Calculated properties

We ran HSE06 on the scandium aluminum nitride Sc₄AlN₅ [Immm] and found that its calculated electronic band gap is 1.24 eV.
When LuLiH2F2 [R3m] is calculated with PW91, the calculated electronic band gap is 4.01 eV.
We ran PBE on W₂Mo₂Ru₃Rh intermetallic [Pm] (uniaxial strain ε = -3.6% along [100]) and found that its calculated electronic band gap is 0.00 eV.
When Cd8 S2 Se3 Te3 [Pmm2] is calculated with PBE, the calculated electronic band gap is 0.00 eV.
We ran PBE0 on rhombohedral BaTiO₃ (uniaxial strain ε = -4.5% along [0001]) and found that its calculated electronic band gap is 4.10 eV. When BaTiO3 (P4mm) is measured, the band gap is 3.3 eV (n-type).
When B2 Ga4 N3 P3 [P3m1] (pressure: 6 GPa) is calculated with rev-vdW-DF2, the calculated electronic band gap is 0.00 eV.
When the scandium bismuth oxide Sc₃BiO₆ [R3] is calculated with PBEsol, the calculated electronic band gap is 3.01 eV.
When wurtzite InAs is calculated with HSE06, the calculated electronic band gap is 0.26 eV. Experimentally, InAs (wurtzite, P63mc) has a band gap of 0.44 eV (nanostructure, 300 K, polarized photocurrent spectroscopy).
When the magnesium zinc telluride MgZnTe₂ [R3m] is calculated with HSE06@PBE, the calculated electronic band gap is 2.19 eV.
When As1 La1 O4 [I4₁/amd] is calculated with PBEsol, the calculated electronic band gap is 4.03 eV.
When the cadmium zinc gallium oxide CdZn₂Ga₂O₆ [R3m] is calculated with PBEsol+U, the calculated electronic band gap is 0.37 eV.
We ran PBEsol on the gallium arsenide GaAs (pressure: 4 GPa) and found that its calculated electronic band gap is 0.58 eV. As measured, GaAs (cubic, F-43m) at ambient pressure has a band gap of 1.4 eV (298 K).
When the zinc oxide ZnO (biaxially strained by -3% in the (11-20) plane) is calculated with LAK, the calculated electronic band gap is 1.40 eV. When unstrained ZnO (P63mc) is measured, the band gap is 3.2 eV (bulk).
We ran WC on Ge1 Si1 Ti2 [C2/m] and found that its calculated electronic band gap is 0.00 eV.
When the gallium aluminum selenide Ga₅Al₃Se₈ [P3m1] (biaxially strained by -1% in the (0001) plane) is calculated with HSE06@PBE, the calculated electronic band gap is 1.81 eV.
We ran r2SCAN on the niobium carbide Nb₂C [P-3m1] (biaxially strained by +1% in the (0001) plane) and found that its calculated electronic band gap is 0.00 eV. In experiments on unstrained NbC0.5 (alloy, orthorhombic), the band gap is 0 eV (a metal, no gap).
We ran GW (G₀W₀@PBE) on Hf1 S1 Se1 [P3m1] (uniaxial strain ε = +0.75% along [1-100]) and found that its calculated electronic band gap is 1.28 eV.
When the silver copper cobalt germanide AgCuCoGe [F-43m] (pressure: 10 GPa) is calculated with PBEsol, the calculated electronic band gap is 0.00 eV.
When Ge3Si3N8 [Pm] (+1.5% biaxial strain in the (001) plane) is calculated with HSE06@PBE, the calculated electronic band gap is 4.62 eV.
We ran PBEsol on B1 Rb1 Se3 [P2₁/c] and found that its calculated electronic band gap is 1.46 eV.
We ran HSE03 on S1 Se2 Te1 Zn4 [Pmm2] (uniaxial strain ε = -2% along [100]) and found that its calculated electronic band gap is 1.86 eV.
We ran HSEsol on an atomically thin sheet of cobalt chloride CoCl₂ and found that its calculated electronic band gap is 3.96 eV.
We ran WC on Cd4Te3Se [P-43m] and found that its calculated electronic band gap is 0.54 eV.
We ran LDA (VWN) on the lithium magnesium antimonide Li₂MgSb [P6₃/mmc] and found that its calculated electronic band gap is 0.00 eV.